| formula | space group | theory | remark | net magnetic moment μ [μB per atom] | measured |
|---|---|---|---|---|---|
| NiGa | P6/mmm | r²SCAN | - | 0.0 | - |
| Mg3Ti6C2N7 | I41/a, no. 88 | r²SCAN | - | 0.0 | - |
| TlBa2SbO6 | C2/m | r²SCAN | - | 0.0 | - |
| Tl2TiCl6 | Fm-3m, no. 225 | r²SCAN | - | 0.0 | - |
| Re2BeSi3 | C222, no. 21 | r²SCAN | - | 0.0 | - |
| HgSiO3 | Pnma, no. 62 | r²SCAN | - | 0.0 | - |
| alpha-nickel sulphide | - | r2SCAN+rVV10 | - | 0.0 | - |
| MnF4 | P-421m | r2SCAN+U | - | 0.0 | - |
| VFeCoSi | F-43m | r²SCAN | - | 0.5 | VFeCoSi (alloy, Fm-3m): saturation moment per atom = 0.525 μB (film, 10 K, saturation magnetisation) |
| NiCu6Zn | P4/mmm, no. 123 | r²SCAN | - | 0.0 | - |
| LiNbIrGa | F-43m | r²SCAN | - | 0.0 | - |
| GdPdAs | R3m | r²SCAN | the magnetic order is undecided | 0.0 | - |